Formula	Symmetry	Case	Method	Remark	Ionization potential (IP) [eV]	lab value
fergusonite YNbO4	C2/c	(010) surface, 16.4 Å film	GGA-PBE	-	7.1	-
HgZnSSe	P3m1	(11-20) surface, 8.1 Å film	r2SCAN+D4	-	5.9	-
Ga$_{2}$AlP$_{2}$Sb	#156	(11-20) facet, 4.1 Å thick layer	HSE	-	5.9	-
Ga2NAs	P3m1	(11-20) surface, 3.6 Å film	PBE+D3(BJ)	-	5.2	-
BiSbTe3	R3m	sheet, 1 layer	HSE06@PBE	doubtful	5.3	-
anatase-type SnO2	I41/amd	(001) surface, 20.8 Å film	LAK	-	6.7	SnO2 (rutile, P42/mnm): ionisation energy = 8.5 eV
AlInO$_{3}$	#194	(10-10) facet, 8.5 Å thick layer	r²SCAN	-	5.9	-
BN	-	sheet	WC	-	5.9	-